Crystal, Space group, System, Functional, Remark, Result, experimental value
TaC, P-62m, -3% biaxial strain in the (10-10) plane, DFT (PBEsol), -, volume 11.7 Å³/atom, unstrained TaC (Fm-3m): volume 11.04 Å³/atom (diffraction)
tetragonal NiCu₇, "I4/mmm, tetragonal", -, DFT (PBEsol), -, volume 11.2 Å³/atom, -
tetragonal In₃Al₂B₂N₇, "I4mm, tetragonal", P = 9 GPa, AM05, -, computed band gap 0.00 eV, -
tetragonal OsCoSn₄, "I422, tetragonal", -, MVS, -, computed band gap 0.00 eV, -
Mn5HgS4Se2, P3m1, on the lattice of Cd5HgS4Se2, HSE06 hybrid DFT, -, mean distance to the nearest neighbour 2.555 Å; mean distance from the Mn site to its 4 nearest neighbours 2.580 Å, -
Sn3GeSe4, R3m, +0.5% uniaxial strain along [0001], PET-MAD-S 1.6 (machine-learned potential), -, volume 28.4 Å³/atom, -
trigonal Ta₂MoSe₄Te₂, "P3m1, trigonal", (0001) in-plane biaxial strain of +4.5%, optB88-vdW, -, density of states within about 0.2 eV of the Fermi level 0.727 states/eV per atom, -
Ni5AlSe2, I4/mmm, +2.25% biaxial strain in the (001) plane, rev-vdW-DF2, -, volume 14.8 Å³/atom, -
Mn3Ge, Pm-3m, +3% shear strain between [001] and [110], DFT (PBEsol), -, mean distance to the nearest neighbour 2.514 Å; shortest distance from Ge to its first shell of neighbours 2.514 Å; longest distance from Ge to its first shell of neighbours 2.568 Å, -
Ir2Pt3Cu2, R3m, -, DFT (PBEsol), doubtful, density of states within about 0.2 eV of the Fermi level 1.102 states/eV per atom, -
monoclinic C₂H₄O₂SSe, "Pc, monoclinic", P = 6 GPa, PET-OMat-S+D3(BJ) (machine-learned potential), -, volume 9.4 Å³/atom, "C2H4O2SSe (Pc) at ambient pressure: volume 11.87 Å³/atom (173 K, diffraction)"
monoclinic Al₂In₆P₂Sb₅As, "Cm, monoclinic", -, r2SCAN meta-GGA, -, computed band gap 0.35 eV, -
EuCoRh4P2, Immm, -, HSE06 hybrid DFT, doubtful: it includes the strain energy of another functional's geometry, energy of formation -0.78 eV/atom, -
rhombohedral LaH₂Br, "R-3m, rhombohedral", [11-20]–[0001] shear strain: +0.75%, vdW-DF, -, mean electron mass 3.65 m_e, -
Ca2GeAs2, Cmc21, on the lattice of Ca2GeP2, HSE06 hybrid DFT, -, mean distance to the nearest neighbour 2.634 Å; mean distance from the As site to its first shell of neighbours 2.471 Å, -
tetragonal AuInGa₄Se₈, "P-42m, tetragonal", -, TASK, -, computed smallest direct gap 1.282 eV, -
hexagonal YGa₂, "P6/mmm, hexagonal", -, DFT (PBEsol), -, density of states within about 0.2 eV of the Fermi level 0.414 states/eV per atom; mean Fermi velocity 6.365 10⁵ m/s, -
ZnSn2Se3, I4/mmm, on the lattice of CdSn2Se3, r2SCAN meta-GGA, -, density of states within about 0.2 eV of the Fermi level 0.104 states/eV per atom, -
monoclinic Ca₂Sb₂O₇ (calcium pyroantimonate), "P2₁, monoclinic", -, DFT (PBEsol), -, volume 12.8 Å³/atom, Ca2Sb2O7 (Fd-3m): volume 12.27 Å³/atom (diffraction)
C40 TiSi2, P6222, "+2% biaxial strain in the (10-10) plane, other dimensions held", HSE06 hybrid DFT, -, "density of states within about 0.2 eV of the Fermi level 0.317 states/eV per atom; energy relative to the unstrained cell 14.28 meV/atom; mean in-plane stress, positive in tension 7.924 GPa", -
triclinic C₁₀H₂₀MgO₁₂, "P-1, triclinic", P = 1 GPa, optB88-vdW, doubtful, hole mass (harmonic mean over directions) 4.107 m_e, -
cubic Hf₃NbRh₁₂, "Im-3m, cubic", P = 8 GPa, SOGGA11, -, density of states within about 0.4 eV of the Fermi level 0.803 states/eV per atom, -
C4H6Cl10Ge4, P-1, "+1% uniaxial strain along [010], other dimensions held", HISS, -, computed band gap 5.97 eV, -
monoclinic CuBiO₂, "P2₁/m, monoclinic", -, MACE-MPA-0+D3(BJ) (machine-learned potential), -, shear modulus (Hill average) 20.14 GPa; Young's modulus (Hill average) 53.71 GPa; Poisson's ratio (Hill average) 0.333; longitudinal speed of sound in a polycrystal 3.196 km/s; transverse speed of sound in a polycrystal 1.599 km/s; elastic Debye temperature 211.7 K, -